Hg2SnGeAs4 (I-42m) by r²SCAN → computed E_gap 0.00 eV
In4AsSb3 (Amm2) by HSE06 → computed E_gap 0.00 eV
RbO2Cl (Cmcm), fixed KO2Cl cell by r²SCAN → lowest ω_opt(Γ) (< 0 if imaginary) 39.37 1/cm, ⟨ε_∞⟩ 2.640, polarization-averaged long-wavelength refractive index 1.625
Y6AlSnC2 (Fm-3m) by r²SCAN → lowest ω_opt(Γ) (< 0 if imaginary) 55.07 1/cm
NbRuMo4 (Cmmm) by r²SCAN → electron-phonon coupling constant λ 0.791, mean free path l_e of conduction electrons at 300 K 3.926 nm
PtSe2 (R-3m), at 1 GPa by optB88-vdW → average volume per atom 22.8 Å3/atom [experiment: PtSe2 (P-3m1) at ambient pressure: volume = 20.18 Å³/atom (diffraction)]
Cs2TeCl4Br2 (I4/mmm) by HISS → computed E_gap 3.31 eV
BaCdSnO4 (Pmc21) by DD-PBE0 → computed E_gap 3.74 eV
BeCdO2 (P-4m2) by PBEsol+D3(BJ)-ATM → lowest ω_opt(Γ) (< 0 if imaginary) 160.8 1/cm
Be2CuScTe4 (I-42m) by GGA-PBEsol → B_0 54 GPa
Pd5Ag3 (Cmmm) by EAM (force field) → lowest ω_opt(Γ) (< 0 if imaginary) 79.28 1/cm
Co2Ni2GeSi (P4mm), fixed Pd2Ni2GeSi cell by optB88-vdW → DOS near E_F (about ±0.2 eV) 1.336 states/eV per atom, spin polarisation of the electronic states near the Fermi level -72.49 %, maximum site-projected spin moment 0.868 Bohr magnetons
CdZn3S3Se (Pmm2) by WC → transverse wave speed c_T in a polycrystalline solid 2.285 km/s, Debye temperature from elastic constants 276.6 K
AcAgOSe (P4/nmm), +1.5% biaxial strain in the (110) plane by r2SCAN+D3(BJ) (remark: without LO-TO splitting) → maximum zone-center phonon frequency (no LO-TO splitting) 426 1/cm
InGa4As2Sb3 (Imm2), -1% isotropic strain within the (001) plane by HISS → computed lowest direct bandgap 0.875 eV, strain energy E_s 1.827 meV/atom, direction-averaged in-plane stress σ_ip (positive for tension) -1.100 GPa
Sn3Si5 (I-42m) by r2SCAN+rVV10 → ΔE_f 0.14 eV/atom